Calculations on HfTi3O8 (space group C222) (+0.75% uniaxial strain along [100]) with LDA yield a cell volume per atom of 11.7 Å³/atom. Calculations on Sn2ZrSiGe4 (space group Cm) (Cm order with 0% unlike pairs) with GGA-PBEsol yield a cell volume per atom of 24.7 Å³/atom. With PET-OMAD-S (machine-learned potential), we obtain for GaB3N2P2 (space group P3m1) a cell volume per atom of 10.1 Å³/atom. With GGA-PBE, we obtain for GaAl (space group R-3m) a cell volume per atom of 17.4 Å³/atom. Calculations on Al2NP (space group P3m1) (at 20 GPa) with PBE+D3(BJ) yield a cell volume per atom of 13.0 Å³/atom. With SevenNet-0 (machine-learned potential), we obtain for In2PAs (space group R3m) a cell volume per atom of 27.9 Å³/atom. With r²SCAN, we obtain for Cd2Sn2GeO8 (space group C2/m) a cell volume per atom of 13.7 Å³/atom. With GGA-PBE, we obtain for Hf2Zr2CN3 (space group R-3m) (+1.5% biaxial strain in the (0001) plane) a cell volume per atom of 12.4 Å³/atom. With MACE-MPA-0 (machine-learned potential), we obtain for SnSi3O8 (space group C2) (at 3 GPa) a cell volume per atom of 14.1 Å³/atom. Calculations on Al3PSb2 (space group I-4m2) with r²SCAN yield a cell volume per atom of 26.2 Å³/atom. Calculations on Ag4SnSe2S2 (space group P-42_1m) with LDA yield a cell volume per atom of 21.8 Å³/atom. With GGA-PBE, we obtain for lanthanum tantalate (space group P-4m2) a cell volume per atom of 12.8 Å³/atom. When LaTaO4 (Cmc21) is measured, the volume is 13.70 Å³/atom (diffraction). With r²SCAN, we obtain for cotunnite HfO2 (space group Pnma) (-1.5% biaxial strain in the (100) plane) a cell volume per atom of 9.6 Å³/atom. In experiments on unstrained HfO2 (P21/c), the volume is 11.53 Å³/atom (diffraction). Calculations on Ta2CuAl (space group Pmmm) with GGA-PBE yield a cell volume per atom of 16.0 Å³/atom. With GGA-PBEsol, we obtain for Al2Cu (space group I4/mmm) (+2% uniaxial strain along [100]) a cell volume per atom of 14.4 Å³/atom. As measured, unstrained Al2Cu (I4/mcm) has a volume of 14.96 Å³/atom (diffraction). With GGA-PBE, we obtain for CsInO2 (space group P6_3/mmc) (at 4 GPa) a cell volume per atom of 16.9 Å³/atom.